Simulation summary

* Na2Mg7 (P-3m1): r2SCAN+rVV10 formation energy 0.0 eV/atom
* ZrAgRbSeS2 (Cmcm): r2SCAN+rVV10 volume 25 Å³/atom
* TiGeF6 (P1): HSE06 hybrid DFT calculated least direct gap 4.88 eV, calculated band gap with spin-orbit coupling 4.85 eV
* chalcopyrite SnZnP2, face: (1 0 0): r2SCAN+rVV10 surface energy of the lowest termination of (100) 0.93 J/m²
* La3B3N (P-1): DFT (PBEsol) volume 18 Å³/atom
* HfIBr2 (Pmmn): r2SCAN+rVV10 magnetic moment 0.0 μB/atom
* Zn3Sc3N (Fd-3m): r2SCAN meta-GGA energy of the cheapest swap of two unlike atoms 3.83 eV
* double perovskite MoMgBa2O6: r2SCAN+U formation energy -2.9 eV/atom
* orthorhombic GeS: QSGW with the vertex band gap by QSGW with the vertex 1.19 eV, least direct gap by QSGW with the vertex 1.76 eV [measured: band gap = 1.6 eV, smallest direct gap = 1.6 eV (single crystal, room-temperature absorption)]
* GaInAs2(120) surface (Pna2_1): r2SCAN+rVV10 surface energy 0.7 J/m2
* Pt8Mo(301) surface (I4/mmm): r2SCAN meta-GGA work function 5.5 eV
* Ni4Ge3Si (P21/m), (011) surface, no spin: r2SCAN+rVV10 work function 4.8 eV